Calculations on cubic potassium niobium oxide with PBEsol yield an average volume per atom of 12.7 A^3/atom. Measurements on KNbO3 (P4mm) find a volume of 12.98 Å³/atom (diffraction).
With PET-MAD-S 1.6 (machine-learned potential), we obtain for NiCu2Al (F-43m) an average volume per atom of 11.6 A^3/atom.